Simulation summary

crystal & symmetry & case & experiment & theory & remark & result \\
\hline
MgAgO$_{2}$ & Cmmm & - & - & SG4 & - & mean atomic volume 11.0 Å^3/atom \\
ZrTaSeTe3 & P3m1 & +1% biaxial strain in the (0001) plane & - & r²SCAN+D3(BJ) & - & perpendicular strain ε$_{⊥}$ along the (0001) normal -0.593 % \\
In$_{4}$GaAs$_{5}$ & Imm2 & -2% uniaxial strain along [100] & - & GGA-PBEsol & - & mean atomic volume 26.8 Å^3/atom \\
WMoSi$_{2}$ & Imm2 & - & - & r²SCAN+D3(BJ)-ATM+SOC & - & mean atomic volume 14.7 Å^3/atom \\
Sn$_{6}$O & P$\bar{3}$1m & - & - & DFT-LDA & - & mean atomic volume 23.0 Å^3/atom \\
Cs$_{2}$Pb$_{2}$Br$_{3}$Cl$_{3}$ & Cm & - & - & DFT-LDA & doubtful: it relaxed to a cell whose proportions differ from the given one's by over 8% & ΔH$_{f}$ -1.64 eV per atom \\
Ga2NAs & Pmc21 & - & - & r²SCAN & - & D(E) averaged from about 0.4 eV below to about 0.4 eV above E$_{F}$ 0.040 states/eV per atom \\
Ba$_{2}$PbSnO$_{6}$ & C2/m & - & - & GGA-PBEsol & doubtful & hole conductivity effective mass (directional harmonic mean) 1.609 m_0 \\
HfZrZnN & C2/m & - & - & r²SCAN & - & computed bandgap energy 0.00 eV \\
Cr$_{2}$O & P$\bar{3}$m1 & on the lattice of V2O & - & HISS & - & total magnetic moment per atom 1.46 Bohr magnetons per atom \\
TaMo$_{4}$ & I4/m & +3.6% biaxial strain in the (001) plane & - & OFR2 & - & computed bandgap energy 0.00 eV \\
VZrTa2Ge2 & I4mm & - & - & r²SCAN-L & - & ΔH$_{f}$ -0.33 eV per atom \\
KGaO2 & P63/mmc & - & - & B1WC & - & computed E$_{g}$^dir 4.952 eV \\
NaZn2AlTe4 & I-42m & - & - & HSE & - & Debye temperature from elastic constants 184.8 K \\
F & Cmce & at 3 GPa & - & rVV10 & - & mean atomic volume 11.3 Å^3/atom \\
WP2 & Cmc21 & - & highest zone-centre phonon = 550 cm⁻¹ (single crystal, Raman scattering) & MACE-MPA-0 (machine-learned potential) & without LO-TO splitting & highest-frequency Γ mode without LO–TO splitting 432 cm⁻¹ \\
BeCd$_{2}$Te$_{3}$ & P3m1 & -2.4% biaxial strain in the (0001) plane & - & PBEsol+D3(BJ) & - & strain energy per atom 8.801 meV atom⁻¹; average in-plane stress (tensile positive) -2.014 GPa \\
Na2RhO2F & P-3m1 & - & - & SevenNet-0 (machine-learned potential) & - & ΔH$_{f}$ -1.65 eV per atom \\
CsCaAs & P4/nmm & - & - & PET-OMAD-S (machine-learned potential) & without LO-TO splitting & highest-frequency Γ mode without LO–TO splitting 218 cm⁻¹ \\
Ca$_{2}$NiCu & Amm2 & - & - & MACE-MPA-0 (machine-learned potential) & - & B$_{0}$ 38 GPa \\
TiRh2Ge2 & I4/mmm & - & - & HSE & - & elastic stiffness coefficient c$_{33}$ 310.1 GPa; elastic stiffness coefficient c$_{44}$ 21.05 GPa; Hill-averaged Poisson ratio 0.382; longitudinal sound speed in the polycrystalline material 5.291 km s⁻¹; polycrystalline transverse sound velocity 2.311 km s⁻¹; Debye temperature from elastic constants 310.3 K \\
CaZnSi$_{2}$N$_{4}$ & I$\bar{4}$ & - & - & r²SCAN & - & length of lattice vector a 4.859 Å; lattice parameter c 7.618 Å; volumetric mass density 4.018 g/cm3; mean NN distance 1.865 Å \\
CsCl-type TiRu & - & -3% uniaxial strain along [111] & - & SevenNet-l3i5 (machine-learned potential) & - & strain energy per atom 7.045 meV atom⁻¹; applied uniaxial stress (σ > 0 for tension) -5.192 GPa \\
Rh4Bi4Se3S & R3 & +0.8% uniaxial strain along [11-20] & - & r²SCAN & - & strain energy per atom 0.630 meV atom⁻¹; applied uniaxial stress (σ > 0 for tension) 1.191 GPa \\